Calculated properties

| Crystal | Space group | Case | Functional | Remark | Result | experimental value |
|---|---|---|---|---|---|---|
| Sc2InGa3N6 | Pm | -1.5% biaxial strain in the (010) plane | PET-OMat-S (machine-learned potential) | - | E_strain 6.343 meV atom⁻¹; average in-plane normal stress (+ tensile, − compressive) -6.299 GPa | - |
| tetragonal Zr2HfSiO8 | I-4 | pressurized to 20 GPa | DFT-PBE | - | computed band-gap energy 4.32 eV | - |
| hexagonal MoB2 | P63/mmc | - | MACE-MPA-0 (machine-learned potential) | - | C44 164.4 GPa; Poisson's ratio (Voigt–Reuss–Hill average) 0.210; longitudinal acoustic velocity (polycrystalline average) 7.364 km s⁻¹; shear sound speed (polycrystalline) 4.460 km s⁻¹; θD from the mean sound velocity 699.9 K | MoB2 (phase not stated): Debye temperature = 534 K (calorimetric, low-temperature heat capacity) |
| cubic InAl3N4 | Pm-3m | - | DFT-r2SCAN | - | formation energy -0.80 eV atom⁻¹ | - |
| monoclinic CuP2VSe6 | C2 | - | rSCAN | - | spin polarisation in the vicinity of the Fermi level 96.35 %; largest single-site spin moment (m_max) 2.140 μB | - |
| hexagonal NbWS4 | P-6m2 | - | GFN1-xTB (tight binding) | - | density of states within about 0.2 eV of the Fermi energy 0.739 states/eV per atom | - |
| Pt2Pd2GeSi3 | Pm | - | vdW-DF-cx | doubtful: it includes the strain energy of another functional's geometry | formation energy -0.60 eV atom⁻¹ | - |
| Hf3WFe8 | P3m1 | - | PET-OMat-S (machine-learned potential) | - | C44 62.01 GPa; Poisson's ratio (Voigt–Reuss–Hill average) 0.269; longitudinal acoustic velocity (polycrystalline average) 4.206 km s⁻¹; shear sound speed (polycrystalline) 2.364 km s⁻¹; θD from the mean sound velocity 329.6 K | - |
| trigonal Al6Ni2Ru | P-3m1 | - | DFT-PBEsol | - | atomic volume 15.4 Å^3/atom | - |
| orthorhombic TiTaSi2 | Cmmm | - | LDA (VWN) | - | density of states within about 0.2 eV of the Fermi energy 0.565 states/eV per atom | - |
| HfWO5 | I4mm | - | DFT-PBE | doubtful | directional harmonic mean hole mass ⟨1/mh*⟩⁻¹ 1.546 m_0 | - |
| tetragonal CrBaSb2 | I4/mmm | - | MACE-MPA-0 (machine-learned potential) | - | atomic volume 31.1 Å^3/atom | - |
| rhombohedral HfSiO4 | R-3m | - | MACE-MPA-0 (machine-learned potential) | - | atomic volume 23.4 Å^3/atom | HfSiO4 (I41/amd): volume = 10.73 Å³/atom (diffraction) |
| trigonal Mo2SSe3 | P-3m1 | ordering with P-3m1 symmetry, 5% of pairs unlike | DFT (LDA) | doubtful: it includes the strain energy of another functional's geometry | formation energy -0.78 eV atom⁻¹ | - |
| Sb2SeTe2 | - | sheet | DFT-HSE06 | doubtful | EA 3.98 eV | - |
| monoclinic SnTi2WS8 | C2/m | - | DFT-PBE | - | density of states within about 0.4 eV of the Fermi energy 0.382 states/eV per atom | - |
| orthorhombic Hf2LaKO6 | Amm2 | - | rVV10+U | - | atomic volume 14.3 Å^3/atom | - |
| cubic Cd3Na | Pm-3m | - | AM05 | - | bulk modulus 40 GPa | - |
| rhombohedral AlInO3 | R-3c | - | DFT-PBE | - | lowest optical-branch frequency at the BZ center (negative for an imaginary mode) -135.7 1/cm | - |
| trigonal SnTaHfS6 | P3m1 | pressurized to 1 GPa | PBE+D3(BJ) | - | density of states within about 0.2 eV of the Fermi energy 0.253 states/eV per atom | - |
| monoclinic MoSSe | Cm | - | HSE06@PBE | - | computed band-gap energy 1.18 eV | MoSSe (P3m1): optical gap = 1.78 eV (film, 1 layer, 0 K, photoluminescence of the neutral exciton) |
| tetragonal TiPbO2Te | P4/mmm | - | MACE-MPA-0+D3(BJ) (machine-learned potential) | - | lowest optical-branch frequency at the BZ center (negative for an imaginary mode) -441.2 1/cm | - |
| tetragonal PtRuMn6N2 | P4/mmm | - | DFT-PBE | doubtful | magnetic moment per atom 1.11 μB per atom | - |
| monoclinic Sn3HfS8 | P2/m | (001)-plane biaxial strain: -0.5% | PET-OMAD-S+D3(BJ) (machine-learned potential) | - | atomic volume 20.9 Å^3/atom | - |